Calculations on SnBeAg2S4 (space group I-42m, No. 121) with HSE06 with spin-orbit coupling where it matters, averaged at 300 K, over all directions yield an average hole effective mass (HSE06) of 0.88 m_e.
With r2SCAN, we obtain for Ge2Nb2O7 (space group P21, No. 4) a mean atomic volume of 13.7 Å³ per atom.
Calculations on ScTaC (space group P-3m1) with r2SCAN yield a density ρ of 8.55 g cm⁻³, a decomposition energy ΔEd (compound minus competing phases) of 4 meV atom⁻¹, a crystal binding energy relative to isolated atoms of 7.17 eV per atom and a DOS(EF) of 0.36 per eV per atom.
With r2SCANh, we obtain for wurtzite-stannite copper cadmium germanium sulfide (space group Pmn21, No. 31) a magnetic moment per atom of 0.00 μ_B/atom.
Calculations on the (010) surface of Ca2Ga2O5 (space group Ima2) with r2SCAN yield a surface energy of 1.27 J m-2.
Calculations on a (01-12)-oriented Bi2Rb3I6Br3 surface (space group P-3m1, No. 164) with r2SCAN+rVV10 yield a surface energy of 0.16 J m-2.
Calculations on interstitial H in Cu2HfTe3 (space group C2/m) with the study of a defect in HSE06 (with r2SCAN+rVV10's lattice and size correction) yield a H⁺ interstitial formation energy at the valence band edge with respect to gas-phase H2 (HSE06 hybrid functional) of 1.94 eV.
With r2SCAN, we obtain for a (1 1 0)-oriented L12 triiron aluminide surface an E_vac − EF of 4.17 eV.
Calculations on potassium orthovanadate (space group I-42m, No. 121) (non-spin-polarized) with r2SCAN yield a density ρ of 2.61 g cm⁻³ and a crystal binding energy relative to isolated atoms of 4.64 eV per atom.
With r2SCAN, we obtain for gadolinium oxyhydride (space group Pnma, No. 62) a magnetic moment per atom of 0.00 μ_B/atom.
Calculations on chalcopyrite CuBS2 with r2SCAN yield a magnetic moment per atom of 0.00 μ_B/atom.
With r2SCAN, we obtain for PdF2-type magnesium fluoride a mean atomic volume of 10.0 Å³ per atom. As measured, MgF2 (P42/mnm) has a volume of 10.87 Å³/atom (diffraction).
Calculations on A15 Mo3Pt (space group Pm-3n) with r2SCAN+rVV10 yield a density ρ of 13.05 g cm⁻³, a decomposition energy ΔEd (compound minus competing phases) of 72 meV atom⁻¹, a crystal binding energy relative to isolated atoms of 6.14 eV per atom and a DOS(EF) of 0.92 per eV per atom.
Calculations on In2ZnCu2S5 (space group Cm, No. 8) with r2SCAN yield a mean atomic volume of 20.9 Å³ per atom.
With r2SCAN, we obtain for a C interstitial in V3TiC (space group Pnma, No. 62) an interstitial carbon binding energy of 1.32 eV, a volume change on inserting one C atom of 4.8 Å3 and a total magnetic moment of the cell with one extra C atom relative to the pristine cell of 0.00 Bohr magnetons.
With r2SCAN, we obtain for Ga24PdB7N32 (space group P1, No. 1) (remark: the magnetic order is undecided) a magnetic moment per atom of 0.02 μ_B/atom.
Calculations on PtPd11La28 (space group Cm, No. 8) with r2SCAN (remark: the magnetic order is undecided) yield a magnetic moment per atom of 0.00 μ_B/atom.
Calculations on Cr3Si4 (space group I4/mmm, No. 139) (compare: elements) with BEEF-vdW yield an energy of formation ΔEf at the BEEF-vdW level of -0.294 eV per atom and a BEEF-vdW ensemble standard deviation of the formation energy of 0.260 eV per atom.
With r2SCAN, we obtain for uranium dodecaboride (space group Fm-3m, No. 225) a mean atomic volume of 8.0 Å³ per atom. Measurements on it find a volume of 8.01 Å³/atom (diffraction).
With r2SCAN, we obtain for a F interstitial in Hf3C2N (space group P-3m1, No. 164) an interstitial fluorine binding energy of 0.34 eV, a volume change on inserting one F atom of 11.8 Å3 and a total magnetic moment of the cell with one extra F atom relative to the pristine cell of 0.00 Bohr magnetons.
Calculations on CuPdMg3 (space group Cmcm, No. 63) (compare: mixture) with RPBE yield a volume V from the Hammer–Hansen–Nørskov functional (RPBE) of 17.92 Å³ per atom and a RPBE formation energy of -0.339 eV per atom.
Calculations on InMg2CuS4 (space group Pmn21, No. 31) with r2SCAN+rVV10 yield a theoretical VBM–CBM gap of 1.54 eV.
With r2SCAN+rVV10, we obtain for a (2 1 0)-oriented RhTe7Se32 surface (space group P1, No. 1) (remark: perhaps lowered by a distortion) a surface energy of 0.21 J m-2.
Calculations on BeZnTe2 (space group P-4m2, No. 115) with the study of doping limits (r2SCAN, against HSE06's band edges) yield an n-type doping limit below the conduction band minimum of 0.81 eV, a p-type doping limit above the VBM of -0.75 eV and a minimum of the electron and hole doping limits of -0.75 eV.
Calculations on Al2ZnGeN4 (space group Pmn21, No. 31) with r2SCAN+rVV10 yield a density ρ of 4.76 g cm⁻³, a decomposition energy ΔEd (compound minus competing phases) of -3 meV atom⁻¹ and a crystal binding energy relative to isolated atoms of 5.09 eV per atom.
Calculations on CuGa2AsTe2 (space group I-4m2) with a fit to the RPA's screening (on r2SCAN's bands) yield a screening parameter of 1.18 Å⁻¹.
With r2SCAN, we obtain for Sb3AsTe6 (space group P21/m) a minimum site-exchange energy of two unlike atoms of -0.13 eV.
Calculations on a (10-11)-oriented Ga3Nb2Ti3 surface (space group P63/mcm, No. 193) with r2SCAN yield an E_vac − EF of 3.72 eV.
Calculations on TaSc4N5 (space group I4/m, No. 87) with r2SCAN yield a density ρ of 6.48 g cm⁻³, a decomposition energy ΔEd (compound minus competing phases) of 25 meV atom⁻¹, a crystal binding energy relative to isolated atoms of 6.83 eV per atom and a DOS(EF) of 0.21 per eV per atom.
With r2SCAN, we obtain for an Ag interstitial in zinc-blende GeSi (remark: may include the filling of a band) an interstitial silver binding energy of -2.77 eV.
With HSE06, we obtain for Sr7Pd24ZrO32 (space group Im-3) a theoretical VBM–CBM gap of 0.00 eV.
With r2SCAN, we obtain for Ga2V5B2C (space group R-3m, No. 166) a mean atomic volume of 11.6 Å³ per atom.